When COS in R3m is calculated with LDA, the cell volume per atom is 17.8 Å³ per atom.
We ran PBEsol on CuPtCo2O4 in P2/c (pressure: 2 GPa) and found that its cell volume per atom is 9.8 Å³ per atom.
When Hf4Mo in R-3m is calculated with PET-OMat-S (machine-learned potential), the cell volume per atom is 20.7 Å³ per atom.
When HoSCl in Pmmn (+1.5% [001] uniaxial strain) is calculated with rev-vdW-DF2, the cell volume per atom is 26.5 Å³ per atom.
When Ni2Mo2Si3Ge in P4mm is calculated with HSE06, the cell volume per atom is 12.9 Å³ per atom.
When PuS in Pm-3m is calculated with r2SCAN, the cell volume per atom is 20.7 Å³ per atom. As measured, PuS (Fm-3m) has a volume of 21.21 Å³/atom (diffraction).
We ran HSE06 on CsZn2I5 in C2 and found that its cell volume per atom is 45.2 Å³ per atom.
When karrooite (MgTi2O5) is calculated with r2SCAN, the cell volume per atom is 11.4 Å³ per atom. When MgTi2O5 (Cmcm) is measured, the volume is 11.37 Å³/atom (diffraction).
When ZnTiF6 in Fm-3m (pressure: 12 GPa) is calculated with AM05, the cell volume per atom is 13.3 Å³ per atom.
When CO2 in R-3c is calculated with rVV10, the cell volume per atom is 14.0 Å³ per atom. Measurements on CO2 (Pa-3) find a volume of 14.82 Å³/atom (150 K, diffraction).
We ran PET-OMat-S (machine-learned potential) on TiRhCoTl in I-4m2 and found that its cell volume per atom is 15.6 Å³ per atom.
When Ag2CdSTe in P3m1 is calculated with BEEF-vdW, the cell volume per atom is 26.1 Å³ per atom.
When Ta7Ni in Im-3m is calculated with PBEsol, the cell volume per atom is 16.7 Å³ per atom.
We ran optB88-vdW on LaPtSnSi in Cmcm and found that its cell volume per atom is 23.3 Å³ per atom.
We ran r2SCAN on RbTlP in C2/m and found that its cell volume per atom is 30.4 Å³ per atom.
We ran PBEsol on Pb3Si13 in R3m (-1.5% [0001] uniaxial strain) and found that its cell volume per atom is 22.9 Å³ per atom.